When triclinic ordered Mg₁.₅Zn₀.₅GaPN₄ (#1) is calculated with HSE06 hybrid DFT, the calculated lowest direct band-gap energy E_dir is 3.957 eV and the hole eff. mass (directional harmonic avg.) is 1.290 m0.
When KTe3 (C2/m) is calculated with DFT (PBEsol), the mean distance between the Te site and its first-shell neighbors is 2.920 Å.
We ran evGW0@r²SCAN on alpha-cristobalite silicon dioxide and found that its calculated electronic band gap is 9.29 eV. In experiments on SiO2 (P3121), the band gap is 8.6 eV (XPS valence edge plus core-level electron energy loss onset).
We ran SCAN+rVV10 on ZnO (zinc(II) oxide) (-2.4% biaxial strain in the (10-10) plane) and found that its calculated lowest direct band-gap energy E_dir is 1.139 eV. As measured, unstrained ZnO (P63mc) has a band gap of 3.2 eV (bulk).
When tetragonal PbSn₂ZnTe₄ (#99) (at 8 GPa) is calculated with DFT (PBEsol), the DOS near E_F (about ±0.2 eV) is 0.245 states/eV per atom.
We ran DFT (PBEsol) on hexagonal Mn₂Sn (#189) (no spin) and found that its volume is 13.8 Å^3/atom. Experimentally, Mn2Sn (P63/mmc) has a volume of 15.23 Å³/atom (diffraction).
We ran MACE-MPA-0 (machine-learned potential) on orthorhombic Co₂Pd₆Ni (#69) (-0.75% biaxial strain in the (001) plane) and found that its volume is 14.0 Å^3/atom.
We ran r2SCAN meta-GGA on rhombohedral Co₃Al₂ (#166) and found that its volume is 12.8 Å^3/atom.
When HfSb (P63/mmc) is calculated with r2SCAN meta-GGA, the cell parameter a is 4.102 Å, the c is 13.28 Å, the mass density is 10.30 g/cm³, the nearest-neighbor distance averaged over all atoms is 2.871 Å and the closest interatomic contact involving hafnium is 2.848 Å.
When cubic HfMn₄Zn (#216) is calculated with PET-OMat-S (machine-learned potential) (remark: without LO-TO splitting), the highest Γ-point phonon frequency is 321 1/cm.
When a sheet of Sn2SeTe is calculated with DFT-LDA, the calculated lowest direct band-gap energy E_dir is 0.848 eV.
We ran MS-PBEl on cubic Nb₆NiPt (#200) and found that its DOS near E_F (about ±0.2 eV) is 1.117 states/eV per atom.
We ran DFT (PBEsol) on LTO lanthanum copper oxide (-3% biaxial strain in the (001) plane) and found that its DOS near E_F (about ±0.4 eV) is 0.176 states/eV per atom, its E_strained − E_unstrained is 17.48 meV per atom and its mean in-plane stress σ_∥ (positive = tensile) is -6.964 GPa.
When Sb2Ga2SSe5 (P-3m1) is calculated with HSE06+D3(BJ), the DOS near E_F (about ±0.2 eV) is 0.095 states/eV per atom.
We ran MACE-MPA-0 (machine-learned potential) on triclinic Co₉AgCu₂ (#2) (-0.5% biaxial strain in the (001) plane) and found that its volume is 11.7 Å^3/atom.
We ran MS1 on tetragonal Mo₄AlSn (#97) and found that its volume is 16.7 Å^3/atom.
When rhombohedral Ge₃Bi₂Te₆ (#166) (+5.4% shear strain between [1-100] and [0001]) is calculated with r²SCAN+rVV10, the nearest-neighbor distance averaged over all atoms is 2.990 Å, the shortest bond length from Te to its first coordination sphere is 2.956 Å and the longest Te–X distance (X = first-shell neighbor) is 3.266 Å.
When monoclinic LaAu₂AlO₄ (#12) is calculated with DSH, the calculated electronic band gap is 2.64 eV.
When tetragonal KAuSe (#129) is calculated with CAM-B3LYP, the calculated lowest direct band-gap energy E_dir is 3.027 eV.
When Ta5Pb (Cmmm) is calculated with r2SCAN meta-GGA, the calculated electronic band gap is 0.00 eV.
We ran r²SCAN+D3(BJ) on trigonal TaFeTe₂ (#156) (spins up-up-down) (remark: doubtful) and found that its volume is 24.2 Å^3/atom.
When orthorhombic CuNiAgIn (#25) (on the lattice of CuAuAgIn) is calculated with DFT (PBEsol), the nearest-neighbor distance averaged over all atoms is 2.754 Å and the average Ni-site bond length (12 nearest neighbors) is 2.849 Å.
When tetragonal RuCo₃Al₄ (#123) is calculated with DFT (PBEsol), the DOS near E_F (about ±0.2 eV) is 0.393 states/eV per atom, the Voigt–Reuss–Hill shear modulus is 125.7 GPa, the E_VRH is 311.5 GPa, the elastic stiffness c11 is 331.7 GPa, the elastic stiffness c12 is 129.1 GPa and the elastic stiffness c13 is 129.9 GPa.
When tetragonal TlTe (thallium monotelluride) (#140) (on the lattice of TlSe) is calculated with r2SCAN meta-GGA (remark: without LO-TO splitting), the highest Γ-point phonon frequency is 164 1/cm.
When hexagonal Ba₂PdNiSb₂ (#187) (+2.4% biaxial strain in the (0001) plane, other dimensions held) is calculated with HISS (remark: doubtful: the cells may be in different spin or electronic states, so their differences needn't come from the stated change), the DOS near E_F (about ±0.2 eV) is 0.339 states/eV per atom, the spin polarisation of the electronic states near the Fermi level is -52.29 %, the largest single-site spin moment (m_max) is 0.979 μ_B, the E_strained − E_unstrained is -2.018 meV per atom and the mean in-plane stress σ_∥ (positive = tensile) is 2.005 GPa.
We ran PET-OMat-S (machine-learned potential) on triclinic Pd₂Pt₁₃ (#2) and found that its volume is 15.6 Å^3/atom.
When scheelite-type potassium tetraoxotechnetate(VII) (#88) (+1.6% biaxial strain in the (001) plane) is calculated with HSE06 hybrid DFT, the calculated electronic band gap is 4.79 eV.
When orthorhombic AtIBr₂ (#36) is calculated with rVV10, the cell parameter a is 7.421 Å, the unit-cell edge length b is 9.379 Å, the c is 9.029 Å, the mass density is 5.250 g/cm³, the nearest-neighbor distance averaged over all atoms is 2.833 Å and the shortest bond length from At to its first coordination sphere is 2.842 Å.
We ran PET-OMat-S (machine-learned potential) on orthorhombic Ca₂FeO₃ (#71) (remark: without LO-TO splitting) and found that its highest Γ-point phonon frequency is 671 1/cm.
We ran r²SCAN+rVV10 on trigonal NbTiSnS₆ (#156) and found that its DOS near E_F (about ±0.2 eV) is 0.315 states/eV per atom.
When monoclinic Au₂Ag₂Ga (#15) is calculated with HSE06 hybrid DFT, the calculated electronic band gap is 0.00 eV.
When cubic HfTa (#221) (-2.25% biaxial strain in the (001) plane, other dimensions held) is calculated with HSEsol (remark: without LO-TO splitting), the highest Γ-point phonon frequency is 150 1/cm.